## In4AlPAs4 (space group Imm2)
PET-OMat-S (machine-learned potential) results
V/N: 27.6 Å^3/atom

## InGa<sub>3</sub>As<sub>4</sub> (space group No. 38), substitutional Hg on the In site, 1 out of 4
GGA-PBE results
substitution energy: 1.19 eV

## Ti<sub>3</sub>Nb<sub>3</sub>Al<sub>2</sub>C<sub>4</sub> (space group No. 156), substitutional Sc on the Ti site (site 2 of 3), doped with 16.7% scandium
r²SCAN results
unit-cell edge length a: 3.122 angstrom
unit cell dimension c: 18.95 angstrom
average distance from the dopant site to its 3 nearest neighbors: 2.205 angstrom
lattice volume change on a per-atom basis: 1.841 %

## AuBe (space group P213)
RPBE results
calculated band-gap energy: 0.00 eV
observed: band gap = 0 eV (a metal, no gap)

## InGaNSb (space group No. 156)
GGA-PBEsol results
density of states within about 0.2 eV of the Fermi energy: 0.211 states/eV per atom

## (110) beta-LiAg surface (space group No. 221), 17.6 Å thick film
LDA (VWN) results
calculated band-gap energy: 0.00 eV

## RhCuAl<sub>4</sub> (space group No. 97)
PET-OMAD-S (machine-learned potential) results
B<sub>0</sub>: 114 GPa

## (110) LaAlGe surface (space group No. 109), 6.2 Å thick film
GGA-PBEsol results
surface energy: 1.14 J m-2

## Ni<sub>4</sub>AgCuSb<sub>2</sub> (space group No. 123)
GGA-PBEsol results
unit-cell edge length a: 4.169 angstrom
unit cell dimension c: 6.245 angstrom
mass density: 9.941 g/cm^3
nearest-neighbor distance averaged over all atoms: 2.573 angstrom
average distance from Sb to its 8 nearest neighbors: 2.606 angstrom

## InBP<sub>2</sub> (space group No. 160), neutral H interstitial, 28-atom host supercell
GGA-PBEsol results
density of states within about 0.4 eV of the Fermi energy: 0.152 states/eV per atom

## rhombohedral Bi (space group R-3m), (11-20) surface, 9.2 Å film
GGA-PBE results
remark: doubtful
density of states within about 0.2 eV of the Fermi energy: 0.242 states/eV per atom

## ScGeBiTe<sub>4</sub> (space group No. 160), two-dimensional structure, 1-layer
r²SCAN+rVV10 results
directionally averaged hole effective mass (harmonic mean): 0.393 mₑ

## MgZnSe<sub>2</sub> (space group No. 156)
WC results
calculated largest eigenvalue gap in the neighborhood of the Fermi level: 1.515 eV
calculated energy separation between the highest filled and lowest empty states: 1.515 eV

## HfZrSi2O8 (space group I-4), P substituting for O (site 1 of 2), 1 in 16
GGA-PBEsol results
remark: doubtful: it includes the strain energy of another functional's geometry
substitution energy: 8.30 eV

## Mo, (111) film, about 10 Å thick, with Ag for the outermost Mo
r²SCAN results
density of states within about 0.2 eV of the Fermi energy: 0.798 states/eV per atom

## FeB-type MnB (space group Pnma), (001) surface, 4.1 Å film
MACE-MPA-0 (machine-learned potential) results
surface energy: 2.95 J m-2

## InSbSTe2 (space group R3m), sheet, 3 layers
HSE06@PBE results
calculated E<sub>g</sub>^dir: 1.150 eV

## (11-20) TaMoN<sub>2</sub> surface (space group No. 156), 9.2 Å thick film
GGA-PBEsol results
density of states within about 0.2 eV of the Fermi energy: 0.383 states/eV per atom

## epsilon-Ti2N (space group P42/mnm)
PET-OMat-S (machine-learned potential) results
V/N: 12.4 Å^3/atom
observed: volume = 12.37 Å³/atom (diffraction)

## scheelite LaNbO<sub>4</sub>
PBE0@PBE results
calculated band-gap energy: 6.90 eV
observed: LaNbO4 (C2/c): optical gap = 4.35 eV (from a fit that allows for excitons, at an unstated temperature, by diffuse reflectance, on a powder)

## (10-10) Ga<sub>5</sub>AlN<sub>6</sub> surface (space group No. 157), 9.5 Å thick film
GGA-PBEsol results
ionization potential: 5.99 eV

## TaRhTe<sub>3</sub>S, two-dimensional structure
GGA-PBE results
E<sub>mix</sub> (reference: TaRhTe<sub>4</sub> and TaRhS<sub>4</sub> sheets of the same type): -33.84 meV per atom

## (11-20) ZnSiP<sub>2</sub> surface (space group No. 156), 7.6 Å thick film
GGA-PBE results
surface energy: 0.45 J m-2

## Fe5CoNi4 (space group P2/m)
GGA-PBEsol results
unit-cell edge length a: 4.313 angstrom
b: 2.461 angstrom
unit cell dimension c: 10.24 angstrom
mass density: 8.859 g/cm^3
nearest-neighbor distance averaged over all atoms: 2.461 angstrom
conventional unit cell angle β: 98.69 degrees

## Mo<sub>4</sub>SSe<sub>7</sub> (space group No. 6)
r²SCAN+rVV10 results
calculated largest eigenvalue gap in the neighborhood of the Fermi level: 0.913 eV
calculated energy separation between the highest filled and lowest empty states: 0.913 eV

## Ga<sub>2</sub>AlAs<sub>3</sub> (space group No. 44), neutral vacant Ga site, 30-atom host supercell
GGA-PBEsol results
calculated largest eigenvalue gap in the neighborhood of the Fermi level: 0.793 eV
calculated energy separation between the highest filled and lowest empty states: 0.000 eV

## Ni<sub>2</sub>GeSi (space group No. 26)
GGA-PBE results
unit-cell edge length a: 3.415 angstrom
b: 5.747 angstrom
unit cell dimension c: 5.294 angstrom
mass density: 6.972 g/cm^3
nearest-neighbor distance averaged over all atoms: 2.319 angstrom
minimum interatomic distance: 2.291 angstrom

## (010) AuCuSn<sub>8</sub> surface (space group No. 21), 18.3 Å thick film
LDA results
remark: doubtful: it includes the strain energy of another functional's geometry
surface energy: 0.47 J m-2

## Hg<sub>2</sub>SSe (space group No. 156)
GGA-PBE results
B<sub>0</sub>: 46 GPa

## GeBiSbTe4 (space group R3m)
rev-vdW-DF2 results
unit-cell edge length a: 4.321 angstrom
unit cell dimension c: 41.35 angstrom
mass density: 6.809 g/cm^3
nearest-neighbor distance averaged over all atoms: 3.023 angstrom
mean interlayer distance: 13.78 angstrom

## Ti<sub>3</sub>AlC<sub>2</sub> MAX phase, substitutional N on the C site, 1 out of 16
RPBE results
density of states within about 0.4 eV of the Fermi energy: 0.326 states/eV per atom

## NiAs-type VP
r²SCAN results
density of states within about 0.2 eV of the Fermi energy: 0.581 states/eV per atom
average Fermi velocity: 2.447 10⁵ m/s